DFT results

Calculations on Zn3As2 [Pn-3m] (at 1.5 GPa) with LAK yield a V/N of 20 Å³ per atom. Experiment gives Zn3As2 (Pn-3m) at ambient pressure a volume of 19.61 Å³/atom (diffraction).